| Crystal | Symmetry | Case | expt. | Method | Mean atomic volume [Å3/atom] |
|---|---|---|---|---|---|
| In$_{3}$AgHf$_{4}$ | I4/mmm, #139 | biaxial ε$_{∥}$ = +2%, (100) plane | - | DFT-r2SCAN | 21.1 |
| CrCa$_{2}$SbO$_{6}$ | C2/m, #12 | parallel spin alignment | - | optB86b-vdW+U | 11.8 |
| ordered In$_{0.4}$Ga$_{0.6}$P | Imm2, #44 | biaxial ε$_{∥}$ = +1.6%, (100) plane | - | MACE-MPA-0 (machine-learned potential) | 23.6 |
| Mn$_{4}$ScLuC$_{4}$ | F222, #22 | biaxial ε$_{∥}$ = +3.6%, (001) plane | - | DFT-r2SCAN | 11.2 |
| B$_{4}$PAsBiSb | Pm, #6 | - | - | DFT-r2SCAN | 15.9 |
| Sr2CuO2I | R-3m | -0.8% biaxial strain in the (0001) plane | - | DFT-PBEsol | 23.0 |
| Hg$_{2}$PbTe$_{3}$ | P$\bar{3}$m1, #164 | at p = 2 GPa | - | DFT-HSE06 | 28.9 |
| wurtzite-stannite SnZnCu$_{2}$S$_{4}$ | - | biaxial ε$_{∥}$ = +1.2%, (010) plane | unstrained SnZnCu2S4 (I-4): volume 20.02 Å³/atom (293 K, diffraction) | DFT-HSE06 | 20.5 |
| ZrNbCu2Sn4 | Cm | at 8 GPa | - | DFT-PBEsol | 17.8 |
| Pt2VMo2Se10 | P-3m1 | - | - | rVV10 | 22.0 |
| Zr$_{3}$O | P6$_{3}$22, #182 | biaxial ε$_{∥}$ = +1.5%, (11$\bar{2}$0) plane | unstrained Zr3O (R-3c): volume 17.83 Å³/atom (diffraction) | DFT-PBEsol | 17.7 |
| W3TaS6Te2 | Imm2 | - | - | r2SCAN+D3(BJ) | 20.2 |
| In3Ga2As3Sb2 | I-4m2 | -2.4% uniaxial strain along [100] | - | DFT-r2SCAN | 28.3 |
| hexagonal Mn$_{3}$Ge | P6$_{3}$/mmc, #194 | - | - | MACE-MPA-0 (machine-learned potential) | 11.9 |
| CrHf$_{2}$ | C2/m, #12 | - | - | PET-OMat-S (machine-learned potential) | 18.4 |
| BiInAg$_{3}$Ni | P3m1, #156 | - | - | PET-OMat-S (machine-learned potential) | 19.8 |
| HgZn$_{2}$CdTe$_{4}$ | I$\bar{4}$, #82 | - | - | DFT-HSE06 | 32.0 |
| Ca2MgRu2 | Immm | - | - | DFT-HSE06 | 21.9 |
| C$_{2}$H$_{4}$N$_{4}$ | P2$_{1}$/c, #14 | at p = 0.5 GPa | C2H4N4 (P21/c) at ambient pressure: volume 10.23 Å³/atom (200 K, diffraction) | CHGNet 0.3.0+D3(BJ) (machine-learned potential) | 9.8 |
| CIF3 | Cmc21 | - | - | optB88-vdW | 18.7 |
| B20 AlPt | - | uniaxially strained by -2.4% along [001] | - | DFT-r2SCAN | 14.4 |
| GaZn$_{7}$Ba$_{2}$ | P$\bar{4}$m2, #115 | - | - | optPBE-vdW | 23.1 |
| CdHg$_{5}$S$_{3}$Se$_{3}$ | P3m1, #156 | - | - | DFT-r2SCAN | 27.8 |
| Ni$_{3}$Pt$_{2}$Co$_{3}$ | R$\bar{3}$m, #166 | - | - | DFT-r2SCAN | 12.3 |